Calculated properties

NaCl-type YP by DFT (PBE) -> density 4.371 g/cm^3, average distance from each atom to its closest neighbor 2.834 angstrom, lattice parameter a 5.669 angstrom, ⟨d⟩ from the P site to its 6 NNs 2.834 angstrom; vs experiment: density = 4.32 g/cm³ (X-ray), a = 5.661 Å (X-ray diffraction)
hexagonal Ba3C [P63/mcm], -0.5% biaxial strain in the (0001) plane by PET-OMat-S (machine-learned potential) -> average volume per atom 47.2 A^3/atom
Na2LaYO4 [C2/m] by DFT (PBE) -> m_h* (harmonic average over directions) 1.512 m₀
Ge2S3Se [P3m1] by rSCAN (remark: doubtful: it includes the strain energy of another functional's geometry) -> formation energy from the elements -0.21 eV/atom
hexagonal GeSb4Te7 [P-3m1], +2.4% biaxial strain in the (0001) plane by r2SCAN+rVV10 (remark: without LO-TO splitting) -> maximum zone-center phonon frequency (no LO-TO splitting) 165 cm⁻¹
reidite (ZrSiO4) [I41/a] by rigid-ion Morse (force field) -> average volume per atom 9.9 A^3/atom; vs experiment: volume = 10.09 Å³/atom (diffraction)
KLi4NbO5 [P-1] by DFT (PBEsol) -> maximum first-shell Li–neighbour separation r_max 2.157 angstrom
trigonal InAl5N3As3 [P3m1], at 8 GPa by PBE+D3(BJ) -> density of states N(E) averaged over approximately E_F ± 0.4 eV 0.261 states/eV per atom
trigonal Pd7Ge2Si2 [P3m1], on the lattice of Ni7Ge2Si2 by DFT (PBEsol) -> density of states N(E) averaged over approximately E_F ± 0.4 eV 0.330 states/eV per atom
Sn2S3Se [Pmc21], +1.2% uniaxial strain along [010] by DFT-LDA -> conduction-band effective mass 0.30 m₀
L10 TiGa, +1.2% uniaxial strain along [001] by DFT (PBEsol) (remark: without LO-TO splitting) -> maximum zone-center phonon frequency (no LO-TO splitting) 267 cm⁻¹
cubic Ru2NiAl [Fm-3m] by DFT (PBEsol) -> average volume per atom 12.6 A^3/atom
cubic Mo6PtAl [Pm-3] by DFT (PBE) (remark: doubtful: it includes the strain energy of another functional's geometry) -> formation energy from the elements -0.18 eV/atom
BaSrHf2O6 [P4/mmm], +1% uniaxial strain along [001] by SCAN -> average volume per atom 14.1 A^3/atom
cubic GaP [F-43m], on the lattice of InP by HSE06 hybrid DFT -> calculated minimum direct band gap 0.508 eV; vs experiment: unstrained GaP (zincblende, F-43m): smallest direct gap = 2.78 eV (300 K)
trigonal GaYAs2 [P3m1] by DFT (PBE) (remark: doubtful: the gap is so narrow that the bands may be inverted) -> m_h* (harmonic average over directions) 1.703 m₀
Sb3AsSe3 [R3m], +1.2% uniaxial strain along [1-100] by r2SCAN+rVV10 -> average volume per atom 31.5 A^3/atom
Ge2As2Te5 [P-3m1], +0.8% biaxial strain in the (0001) plane by rev-vdW-DF2 -> average volume per atom 27.8 A^3/atom
monoclinic TlAg3Se2 [C2/m], -2.4% biaxial strain in the (001) plane by DFT (PBE) -> average volume per atom 24.4 A^3/atom
C14 TiFe2, +3% uniaxial strain along [11-20] by r2SCAN meta-GGA (remark: doubtful) -> density of states N(E) averaged over approximately E_F ± 0.4 eV 0.677 states/eV per atom, spin polarisation of the electronic states near the Fermi level -13.81 %, maximum local spin moment 2.226 μB; vs experiment: TiFe2 (P63/mmc): ordered moment = 1.4 μB (for Fe, the largest, on the 6h site, at 4 K)
tetragonal NaLaZr2O6 [P4/mmm] by revPBE (remark: doubtful: it includes the strain energy of another functional's geometry) -> formation energy from the elements -3.01 eV/atom
orthorhombic VHfTa2C2 [Amm2], at 6 GPa by PET-OMat-S (machine-learned potential) -> average volume per atom 13.3 A^3/atom
rhombohedral GaAlO3 [R32], -1% biaxial strain in the (0001) plane by HSE06@PBE -> calculated minimum direct band gap 6.126 eV; vs experiment: GaAlO3 (alloy, R-3c): band gap = 6.45 eV (film, XPS energy-loss onset)
tetragonal ZnP4 [P41212] by DFT (PBEsol) -> formation energy from the elements -0.11 eV/atom
BiSbTe3 [R3m], +0.75% uniaxial strain along [11-20] by DFT-LDA -> average volume per atom 32.3 A^3/atom
perovskite-type LaRh3B by revPBE -> density of states N(E) averaged over approximately E_F ± 0.2 eV 0.779 states/eV per atom
NaBaZrBiO6 [F-43m], on the lattice of NaBaZrNbO6 by r2SCAN meta-GGA -> calculated minimum direct band gap 2.910 eV
trigonal Au2ScGaO4 [P-3m1] by DFT (PBEsol) (remark: doubtful: it includes the strain energy of another functional's geometry) -> formation energy from the elements -1.71 eV/atom
VPtS4 [P2/m], at 0.5 GPa by DFT-LDA -> density of states N(E) averaged over approximately E_F ± 0.2 eV 0.440 states/eV per atom, spin polarisation of the electronic states near the Fermi level 70.36 %, maximum local spin moment 0.944 μB
tetragonal CaZnGe2O6 [P4/mmm], on the lattice of CaZnTi2O6 by DFT (PBEsol) (remark: doubtful: the gap is so narrow that the bands may be crossed or inverted) -> calculated minimum direct band gap 1.195 eV
AgInCuSn [Pm], -2.4% biaxial strain in the (001) plane by DFT-LDA -> calculated electronic band gap 0.00 eV
monoclinic CoPt2NiAl4 [Pm] by SevenNet-0 (machine-learned potential) -> formation energy from the elements -0.76 eV/atom